Simulation summary

At the rev-vdW-DF2 level, PoPBr in No. 156 (remark: without LO-TO splitting) shows a highest optical phonon frequency at Γ of 293 cm^-1.
At the optB86b-vdW level, Sc2ZrPd in P4/mmm (-0.5% biaxial strain in the (001) plane) shows an average Fermi velocity of 2.905 10⁵ m/s.
At the PBEsol level, CaPb2Hf3O9 in No. 65 (at a pressure of 1.5 GPa) shows an effective mass of electrons of 0.55 m₀.
At the SevenNet-l3i5 (machine-learned potential) level, BaPt2Ge in No. 194 shows a min. optical phonon freq. at Γ (imag. as negative) of 23.60 cm^-1.
At the PET-MAD-S 1.6 (machine-learned potential) level, VPd2Au in R-3m shows an atomic volume of 15.4 Å³ per atom.
According to PET-MAD-S 1.6+D3(BJ) (machine-learned potential), nitronium nitrate (dinitrogen pentoxide) in No. 194 has an atomic volume of 11.3 Å³ per atom. Measurements on it find a volume of 11.89 Å³/atom (diffraction).
According to MGGAC, SrAuSe2 in No. 12 has a harmonic mean of the directional hole effective masses of 0.771 m₀.
According to PBEsol, La3Pt3InGaSn in No. 6 ((100) in-plane biaxial strain of -1.5%) has a density of states within about 0.2 eV of the Fermi energy of 0.593 states/eV per atom, an energy relative to the unstrained structure of 5.131 meV per atom and a mean in-plane stress σ_∥ (positive = tensile) of -2.578 GPa.
According to PET-OMat-S (machine-learned potential), FeCoGa in No. 156 (remark: without LO-TO splitting) has a highest optical phonon frequency at Γ of 274 cm^-1.
At the PBEsol level, Cs2RbTaS2Se2 in Ccc2 shows an energy relative to the Fmm2 ordering of -7.305 meV per atom.
At the PET-OMAD-S (machine-learned potential) level, MoPd4Ag in Pmmm (-1.2% biaxial strain in the (010) plane) shows an energy relative to the unstrained structure of 3.330 meV per atom and a mean in-plane stress σ_∥ (positive = tensile) of -2.760 GPa.
According to LDA, VI3 (vanadium triiodide) in No. 12 has a net magnetization of 0.50 μ_B/atom. In the lab, VI3 (R-3) shows a saturation moment per atom of 0.3 μB (magnetization).
According to PET-OMat-S (machine-learned potential), SrCaNI in No. 186 (remark: without LO-TO splitting) has a highest optical phonon frequency at Γ of 420 cm^-1.
At the DD-r²SCANH level, C11H17NO3 in No. 1 (uniaxial strain ∥ [001]: +1.5%, transverse dimensions constant) shows a theoretical electronic band gap of 7.82 eV.
According to PBEsol, chalcopyrite copper indium telluride (-2.25% [001] uniaxial strain) has an atomic volume of 29.4 Å³ per atom. Experimentally, unstrained CuInTe2 (I-42d) has a volume of 29.33 Å³/atom (diffraction).
According to PBEsol, Ag2NiSn in No. 129 has an E_form of -0.05 eV atom⁻¹.
At the r²SCAN level, Mn6FeGaO2 in No. 225 shows a density of states within about 0.2 eV of the Fermi energy of 0.445 states/eV per atom, a spin polarisation in the vicinity of the Fermi level of -43.55 % and a largest local spin magnetic moment μ_spin of 3.568 μ_B.
According to SCAN, B2 CoGa has an average Fermi velocity of 2.576 10⁵ m/s.
At the PBEsol level, Sr4Cu4TeSSe4 in No. 2 shows an atomic volume of 24.6 Å³ per atom.
At the HSE06 level, Sr3Ga3Ge2TaO14 in P321 (+1% biaxial strain in the (0001) plane) shows an atomic volume of 13.8 Å³ per atom.
At the HSE06 level, Cu2GaFeO4 in P-6m2 (+0.75% shear strain between [1-100] and [0001]) shows a mean nearest-neighbour distance of 1.886 Å, a distance from iron to the closest atom in its first coordination shell of 2.021 Å and a longest Fe bond length in the first coordination shell of 2.023 Å.
According to MACE-MPA-0 (machine-learned potential), TaSn2Pt2S10 in No. 12 (remark: doubtful: it includes the strain energy of another functional's geometry) has an E_form of -0.45 eV atom⁻¹.
At the MACE-MPA-0 (machine-learned potential) level, HfPt6Al in No. 38 shows a min. optical phonon freq. at Γ (imag. as negative) of 37.39 cm^-1.
According to r²SCAN, PtCuSn6 in No. 148 (remark: without LO-TO splitting) has a highest optical phonon frequency at Γ of 190 cm^-1.
At the HSE06 level, La3Ni2N6 in I4/mmm (remark: not the ground state; doubtful) shows an atomic volume of 14.0 Å³ per atom.
At the r²SCAN+D3(BJ)+SOC level, VW3Se6Te2 in No. 187 shows a largest local spin magnetic moment μ_spin of 1.036 μ_B and a max. abs. orbital moment on a single atom of 0.015 μ_B.
According to rVV10, C52H46Se4 in P-1 has an E_form of -0.03 eV atom⁻¹.
At the LDA level, trigonal Se in P3221 (remark: doubtful: it relaxed to a cell whose proportions differ from the given one's by over 8%) shows an atomic volume of 22.8 Å³ per atom. In experiments on it, the volume is 26.10 Å³/atom (diffraction).
According to HSE06, Fe2AlB2 MAB phase has a density of states within about 0.2 eV of the Fermi energy of 0.141 states/eV per atom, a spin polarisation in the vicinity of the Fermi level of 5.47 % and a largest local spin magnetic moment μ_spin of 1.754 μ_B. In the lab, Fe2AlB2 (Cmmm) shows an ordered moment of 1.3 μB (for Fe, 8 K, neutron powder diffraction).
According to r²SCAN, LaAg5Se4 in No. 12 ((100) in-plane biaxial strain of +0.8%) has an atomic volume of 24.8 Å³ per atom.
According to rVV10, Ru3Ge in Pm-3m (remark: doubtful) has a compression modulus of 207 GPa.
According to HSE06, Na2LaYSe4 in No. 10 has a theoretical minimum vertical band gap of 2.839 eV.